Calculated properties

A Na-on-Ge substitution (Na<sub>Ge</sub>) in Hf<sub>3</sub>Ge<sub>2</sub> in P4/mbm, #127 (1-in-12 replacement) was studied in PBEsol, where its density of states within about 0.4 eV of the Fermi energy equals 0.709 states/eV per atom.

Within HSE06, the (10-10) face of In<sub>3</sub>SbTe<sub>2</sub> in P-3m1, #164 (thickness t = 14.9 Å) is found to have a computed band gap of 0.00 eV.

The (110) face of Sc<sub>2</sub>ZrZn in P4/mmm, #123 (thickness t = 6.8 Å) was studied in optB88-vdW, where its work function Φ equals 3.65 eV.

Within HSE06, a Cd-on-Al substitution (Cd<sub>Al</sub>) (site 3 of 3) in Sr<sub>2</sub>Au<sub>3</sub>AgAl<sub>4</sub> in C222, #21 (1-in-12 replacement) is found to have a substitution energy E<sub>sub</sub> of 0.35 eV.

The (100) face of BaPt<sub>2</sub>Ga<sub>2</sub> in P4/nmm, #129 (thickness t = 6.7 Å) was studied in r2SCAN (remark: doubtful), where its density of states within about 0.2 eV of the Fermi energy equals 0.383 states/eV per atom.

An I-on-Cl substitution (I<sub>Cl</sub>) (next to 1 Mn) in Rb<sub>2</sub>MnCl<sub>4</sub> in I4/mmm, #139 (1-in-16 replacement) was studied in LDA, where its net magnetic moment of the simulation cell (spin only) equals 0.000 Bohr magnetons and its maximum local spin moment equals 4.293 Bohr magnetons.

Within HSE06, a neutral Ge interstitial (Ge<sub>i</sub>) in ScRu<sub>2</sub>Ge<sub>2</sub> in I4/mmm, #139 (25-atom supercell, referenced to the pure elements) (remark: doubtful: it includes the strain energy of another functional's geometry) is found to have a defect formation enthalpy ΔH<sub>f</sub> of 1.72 eV.

A Sn-on-Pb substitution (Sn<sub>Pb</sub>) in Zr<sub>5</sub>Pb<sub>3</sub> in P6<sub>3</sub>/mcm, #193 (1-in-12 replacement) was studied in LDA, where its density of states within about 0.4 eV of the Fermi energy equals 0.732 states/eV per atom.

Within r2SCAN+SOC, the (11-20) surface of Ca4Ag2InGa in R-3m (5.2 Å film) (remark: doubtful) is found to have a density of states within about 0.2 eV of the Fermi energy of 0.598 states/eV per atom.

Within BEEF-vdW, the (100) face of Pt<sub>7</sub>Ni<sub>4</sub> in P-1, #2 (thickness t = 13.6 Å) (remark: doubtful: it includes the strain energy of another functional's geometry) is found to have a specific surface energy of 1.80 J/m².

Within HISS, ZnAl in P4/nmm, #129 is found to have a computed band gap of 0.00 eV.

Within DD-r2SCANH, ordered Ga<sub>0.25</sub>Al<sub>0.75</sub>N in P-4m2, #115 is found to have a computed max. energy gap near E<sub>F</sub> of 5.358 eV and a computed HOMO-LUMO gap of 5.358 eV. As measured, Ga0.25Al0.75N (alloy, wurtzite, P63mc) has a band gap of 5.25 eV (film, 300 K, deep-UV photoluminescence).